Computed values

formula; space group; case; method; remark; result; measured
IrV2Ti (110); No. 216; slab thickness = 6.4 Å; HSE06; -; theoretical E_g 0.00 eV; -
Al3In4P5Sb2; No. 8; -; HSE06; -; enthalpy of formation -0.38 eV/atom; -
AlGa3Co4 (110); No. 123; slab thickness = 8.0 Å; PBEsol; -; vacuum work function 4.97 eV; -
ZrTi2Pt3Si3; P3m1; (11-20) surface, 6.3 Å film; r2SCAN; -; "average nearest-neighbor distance ⟨d_NN⟩ 2.481 angstrom; film thickness measured between the outermost atomic centers 4.551 angstrom; shortest interatomic distance 2.399 angstrom"; -
BaAu2Sn; R-3m; (10-10) surface, 8.2 Å film; MACE-MPA-0 (machine-learned potential); -; γ_surf 0.52 J/m^2; -
AuLaSi; No. 187; yttrium substitutional on lanthanum (Y_La), 1 out of 8; r2SCAN; -; substitution energy E_sub 0.19 eV; -
Zn4Cu3Ag; No. 123; gallium substitutional on copper (Ga_Cu) (site 3 of 3), 1 out of 12; r2SCAN; -; electronic DOS in a window of about ±0.4 eV centered on the Fermi energy 0.244 states/eV per atom; -
BaAg3In; -; (100) film, about 8 Å thick, with Au for the outermost Ag; HSE06; -; theoretical E_g 0.00 eV; -
NiGa7Co8; No. 65; middle one of the dopant pairs; PBEsol; -; electronic DOS in a window of about ±0.4 eV centered on the Fermi energy 0.773 states/eV per atom; -
HfIn2Se3; No. 11; neutral hafnium vacancy (V_Hf), 48-atom simulation cell; HSE06; -; theoretical widest gap in the density of states around E_F 0.643 eV; -
Pb2Ag5O6; No. 162; nitrogen substitutional on oxygen (N_O), 1 out of 12; revTPSS; doubtful: it includes the strain energy of another functional's geometry; substitution energy E_sub 3.11 eV; -
In8Sr (100); No. 139; slab thickness = 19.6 Å; r2SCAN; doubtful: the cells may differ in a second way, such as a distortion that only some of them made, so their differences needn't come from the stated change; vacuum work function 3.94 eV; -
Ga2HgSe3Te; No. 1; neutral gallium vacancy (V_Ga) (site 2 of 2), 35-atom simulation cell; r2SCAN; -; "theoretical widest gap in the density of states around E_F 0.446 eV; theoretical HOMO-LUMO gap 0.446 eV"; -
In3GaAs4; P3m1; (11-20) surface, 4.2 Å film; HISS+SOC; -; theoretical direct band gap 2.617 eV; bulk In3GaAs4 (alloy, F-43m): band gap 0.57 eV (13 K, photoluminescence)
CrMg2SrN4 (110); No. 31; slab thickness = 8.8 Å; r2SCAN; -; γ_surf 1.10 J/m^2; -
GaYI4; No. 12; -; rVV10; -; theoretical E_g 1.17 eV; -